Calculated properties

orthorhombic LaTaO4, +2.4% shear, axes [100] and [010]
functional: GGA-PBE
remark: doubtful
hole conductivity effective mass (directional harmonic mean): 2.857 m₀

InAgSi2O6 (I-42m)
functional: PW91
remark: doubtful: it includes the strain energy of another functional's geometry
formation energy per atom: -1.63 eV per atom

PbSi3C2Ge2 (P3m1)
functional: revPBE
N(E) within ~0.2 eV of EF: 0.162 states/eV per atom

Ti2C (Fd-3m), biaxially strained by +3% in the (001) plane, cell otherwise fixed
functional: GGA-PBEsol
N(E) within ~0.4 eV of EF: 0.555 states/eV per atom

Ir2GaSb (P-6m2)
functional: PET-MAD-S 1.6 (machine-learned potential)
remark: without LO-TO splitting
highest phonon wavenumber at q = 0 (without LO–TO splitting): 189 cm^-1

NaBr (P63/mmc), hexagonal wurtzite as starting point
functional: revPBE
isotropic shear modulus μ (Hill approximation): 3.95 GPa
modulus of elasticity (Hill average): 10.84 GPa
energy relative to the CsCl-type phase: -118.3 meV atom⁻¹
Poisson's ratio (Voigt–Reuss–Hill average): 0.372
experimental value: NaBr (Fm-3m): shear modulus = 11.6 GPa, Poisson's ratio = 0.27 (single crystal, 300 K, isotropic average of handbook single-crystal elastic constants); NaBr (cubic, Fm-3m): Young's modulus = 28 GPa (293 K, polycrystal average from single-crystal data)

Sr4MoMn3O12 (P4/mmm)
functional: PBE+U
largest atomic spin magnetic moment: 3.890 μB

Au2Ag3Cu3 (P4mm)
functional: PW91
remark: doubtful
N(E) within ~0.2 eV of EF: 0.241 states/eV per atom

ordered In0.5Ga0.5AlS3 (P-3m1)
functional: GGA-PBEsol
mass per unit volume: 3.648 g/cm^3
mean nearest-neighbour distance: 2.396 angstrom
unit-cell edge length a: 3.879 angstrom
c-axis lattice parameter: 15.05 angstrom
average distance from the S site to its first coordination shell: 2.412 angstrom

ordered ScIn0.5Al0.5O3 (R3), at 4 GPa
functional: r2SCAN+D3(BJ)-ATM
computed lowest direct band-gap energy E_dir: 4.750 eV

PbGa2O4 (Cc), biaxially strained by +1.5% in the (001) plane, cell otherwise fixed
functional: GGA-PBE
strain energy Es: 2.717 meV atom⁻¹
mean in-plane normal stress in the tension-positive convention: 2.009 GPa

PdNiGeSi (Pm), (001) plane strained biaxially by +3%
functional: PET-OMat-S (machine-learned potential)
strain energy Es: 13.53 meV atom⁻¹
mean in-plane normal stress in the tension-positive convention: 4.881 GPa

WC-type MoP
functional: DFT-LDA
atomic volume: 14.0 Å^3/atom
experimental value: volume = 14.35 Å³/atom (diffraction)

ordered VTa0.5Nb0.5O4 (Pm), AFM stacking of FM (010) layers
functional: DFT-LDA
remark: doubtful
energy relative to the ferromagnetically initialized configuration: 114.4 meV per V atom

InBPAs (P3m1), +0.8% biaxial strain in the (10-10) plane
functional: r²SCAN
computed band gap: 0.00 eV

AlNbO4 (Pnc2)
functional: GGA-PBE
lowest ω_opt(Γ) (< 0 if imaginary): 140.6 cm^-1

ordered W0.25Mo0.75N (P63mc)
functional: PET-MAD-S 1.6 (machine-learned potential)
lowest ω_opt(Γ) (< 0 if imaginary): -186.5 cm^-1

Co3Pd (C2/m), (001) plane strained biaxially by +1.5%
functional: GGA-PBEsol
N(E) within ~0.2 eV of EF: 1.009 states/eV per atom
degree of spin polarisation around EF: -71.89 %
largest atomic spin magnetic moment: 1.747 μB

ordered PbHf0.5Ti0.5O3 (P4mm)
functional: GGA-PBE
atomic volume: 13.8 Å^3/atom

ordered Ba0.5Sr0.5TiO3 (P4/mmm), using the BaSrHf2O6 cell parameters
functional: GGA-PBEsol
remark: doubtful
average electron effective mass: 0.63 m₀

wurtzite CdTe
functional: Stillinger-Weber (force field)
isotropic shear modulus μ (Hill approximation): 19.94 GPa
modulus of elasticity (Hill average): 51.75 GPa
elastic stiffness c11: 70.56 GPa
elastic stiffness c12: 30.33 GPa
elastic stiffness c13: 26.96 GPa
elastic stiffness c33: 73.84 GPa
experimental value: CdTe (F-43m): shear modulus = 14.2 GPa, Young's modulus = 38.4 GPa

ordered W0.5Mo0.5S1.25Se0.75 (Cm), +4.5% shear, axes [001] and [010]
functional: PBE+D3(BJ)
average electron effective mass: 0.57 m₀

YHg (Pm-3m)
functional: rSCAN
N(E) within ~0.2 eV of EF: 0.805 states/eV per atom
average Fermi velocity: 4.567 10⁵ m/s

ZnSnN2 (Cm)
functional: r²SCAN
atomic volume: 13.6 Å^3/atom